DFT results

With HSEsol, we obtain for PdPtCuAl [Fmmm] a longitudinal speed of sound in a polycrystal of 4.967 km/s, a transverse speed of sound in a polycrystal of 2.463 km/s and an elastic Debye temperature of 346.9 K. Calculations on MnNiSn [F-43m] with SevenNet-0 (machine-learned potential) yield a longitudinal speed of sound in a polycrystal of 3.854 km/s, a transverse speed of sound in a polycrystal of 1.675 km/s and an elastic Debye temperature of 218.8 K. As measured, AlSb (F-43m) has a longitudinal speed of sound of 4.85 km/s (298 K), a transverse speed of sound of 2.84 km/s and a Debye temperature of 292 K (zincblende, 300 K). With optB88-vdW, we obtain for AlSb a longitudinal speed of sound in a polycrystal of 4.608 km/s, a transverse speed of sound in a polycrystal of 2.644 km/s and an elastic Debye temperature of 279.6 K. With GGA-PBEsol, we obtain for Ni6InPdSn3Sb [Pmm2] a longitudinal speed of sound in a polycrystal of 4.574 km/s, a transverse speed of sound in a polycrystal of 2.080 km/s and an elastic Debye temperature of 275.4 K. Calculations on LaPtSiGe [Amm2] with GGA-PBEsol yield a longitudinal speed of sound in a polycrystal of 4.614 km/s, a transverse speed of sound in a polycrystal of 2.484 km/s and an elastic Debye temperature of 304.6 K. Calculations on AgAl2In3Se8 [P-4] with GGA-PBEsol yield a longitudinal speed of sound in a polycrystal of 3.290 km/s, a transverse speed of sound in a polycrystal of 1.794 km/s and an elastic Debye temperature of 200.7 K. Calculations on Sr4Mg2Bi3P [Cm] with GGA-PBEsol yield a longitudinal speed of sound in a polycrystal of 3.353 km/s, a transverse speed of sound in a polycrystal of 1.894 km/s and an elastic Debye temperature of 196.0 K. Calculations on MoW2Mn6Si3 [C2/m] with GGA-PBEsol yield a longitudinal speed of sound in a polycrystal of 6.783 km/s, a transverse speed of sound in a polycrystal of 3.687 km/s and an elastic Debye temperature of 537.8 K. Calculations on RuIrCo3 [Imm2] with GGA-PBEsol yield a longitudinal speed of sound in a polycrystal of 6.198 km/s, a transverse speed of sound in a polycrystal of 3.569 km/s and an elastic Debye temperature of 521.7 K. With MACE-MPA-0+D3(BJ) (machine-learned potential), we obtain for LiNbIrAl [F-43m] a longitudinal speed of sound in a polycrystal of 5.957 km/s, a transverse speed of sound in a polycrystal of 3.325 km/s and an elastic Debye temperature of 455.5 K. With GGA-PBEsol, we obtain for CoPtNiAl [R3m] a longitudinal speed of sound in a polycrystal of 5.275 km/s, a transverse speed of sound in a polycrystal of 2.762 km/s and an elastic Debye temperature of 395.4 K. With HSE, we obtain for MgPo [F-43m] a longitudinal speed of sound in a polycrystal of 2.989 km/s, a transverse speed of sound in a polycrystal of 1.466 km/s and an elastic Debye temperature of 147.4 K. With GGA-PBEsol, we obtain for Sc6GeTe4S [C2/m] a longitudinal speed of sound in a polycrystal of 4.874 km/s, a transverse speed of sound in a polycrystal of 2.776 km/s and an elastic Debye temperature of 325.2 K. With GGA-PBEsol, we obtain for Ta2CoNi5Al4 [I4/mmm] a longitudinal speed of sound in a polycrystal of 5.699 km/s, a transverse speed of sound in a polycrystal of 2.917 km/s and an elastic Debye temperature of 421.2 K. Calculations on RuCoNi [C2/m] with GGA-PBEsol yield a longitudinal speed of sound in a polycrystal of 6.481 km/s, a transverse speed of sound in a polycrystal of 3.643 km/s and an elastic Debye temperature of 536.7 K. With GGA-PBEsol, we obtain for CoNiAuAgSn4 [Cm] a longitudinal speed of sound in a polycrystal of 4.097 km/s, a transverse speed of sound in a polycrystal of 2.051 km/s and an elastic Debye temperature of 256.1 K. Calculations on In3GaAs2Sb2 [Fmm2] with PET-MAD-S 1.6 (machine-learned potential) yield a longitudinal speed of sound in a polycrystal of 3.862 km/s, a transverse speed of sound in a polycrystal of 2.112 km/s and an elastic Debye temperature of 225.6 K. Calculations on Sn3SiGe2N8 [Cm] with r²SCAN yield a longitudinal speed of sound in a polycrystal of 7.585 km/s, a transverse speed of sound in a polycrystal of 4.398 km/s and an elastic Debye temperature of 648.0 K. With GGA-PBEsol, we obtain for Ba3Sr3Ir3Al2Ga [Cm] a longitudinal speed of sound in a polycrystal of 2.450 km/s, a transverse speed of sound in a polycrystal of 1.140 km/s and an elastic Debye temperature of 118.5 K. With GGA-PBEsol, we obtain for TiNb2SiGe5 [C2] a longitudinal speed of sound in a polycrystal of 6.489 km/s, a transverse speed of sound in a polycrystal of 4.013 km/s and an elastic Debye temperature of 528.9 K. With GGA-PBEsol, we obtain for Cs3RbPd2Se4 [Cm] a longitudinal speed of sound in a polycrystal of 2.843 km/s, a transverse speed of sound in a polycrystal of 1.455 km/s and an elastic Debye temperature of 155.2 K. Calculations on Co3Ni5 [Cmmm] with r²SCAN yield a longitudinal speed of sound in a polycrystal of 5.913 km/s, a transverse speed of sound in a polycrystal of 2.889 km/s and an elastic Debye temperature of 439.7 K. With HSE, we obtain for ScMo2Al2In2 [Imm2] a longitudinal speed of sound in a polycrystal of 5.865 km/s, a transverse speed of sound in a polycrystal of 3.303 km/s and an elastic Debye temperature of 416.3 K. In experiments on CeO2 (Fm-3m), the longitudinal speed of sound is 6.357 km/s (cubic fluorite, ceramic, ultrasonic time of flight in Paris-Edinburgh press), the transverse speed of sound is 3.39 km/s (cubic fluorite, ceramic, ultrasonic time of flight in Paris-Edinburgh press) and the Debye temperature is 455 K (polycrystal, calorimetric, T^3 term of the heat capacity below 10 K). Calculations on cubic CeO2 with GGA-PBEsol yield a longitudinal speed of sound in a polycrystal of 6.426 km/s, a transverse speed of sound in a polycrystal of 3.329 km/s and an elastic Debye temperature of 470.6 K. Calculations on ordered LaSe0.25S0.75 [Pm-3m] with GGA-PBEsol yield a longitudinal speed of sound in a polycrystal of 4.870 km/s, a transverse speed of sound in a polycrystal of 2.646 km/s and an elastic Debye temperature of 299.9 K. Calculations on YFeF6 [Fm-3m] with PET-OMat-S (machine-learned potential) yield a longitudinal speed of sound in a polycrystal of 6.626 km/s, a transverse speed of sound in a polycrystal of 3.467 km/s and an elastic Debye temperature of 443.0 K. With GGA-PBEsol, we obtain for Na2SeS [P63mc] a longitudinal speed of sound in a polycrystal of 3.973 km/s, a transverse speed of sound in a polycrystal of 2.209 km/s and an elastic Debye temperature of 257.2 K. With GGA-PBEsol, we obtain for MgCdRh8Zn4Ge2 [I4/mmm] a longitudinal speed of sound in a polycrystal of 5.418 km/s, a transverse speed of sound in a polycrystal of 2.872 km/s and an elastic Debye temperature of 399.3 K. Calculations on rock salt SrS [Fm-3m] with rev-vdW-DF2 yield a longitudinal speed of sound in a polycrystal of 5.235 km/s, a transverse speed of sound in a polycrystal of 3.130 km/s and an elastic Debye temperature of 341.2 K. With r²SCAN, we obtain for Al3InPAsSb2 [Amm2] a longitudinal speed of sound in a polycrystal of 5.073 km/s, a transverse speed of sound in a polycrystal of 2.868 km/s and an elastic Debye temperature of 318.0 K. With GGA-PBEsol, we obtain for MnPdNiGa [I-4m2] a longitudinal speed of sound in a polycrystal of 5.264 km/s, a transverse speed of sound in a polycrystal of 2.588 km/s and an elastic Debye temperature of 369.1 K. Calculations on cubic antiperovskite Ca3GeO [Pm-3m] with LDA yield a longitudinal speed of sound in a polycrystal of 6.447 km/s, a transverse speed of sound in a polycrystal of 4.026 km/s and an elastic Debye temperature of 490.2 K.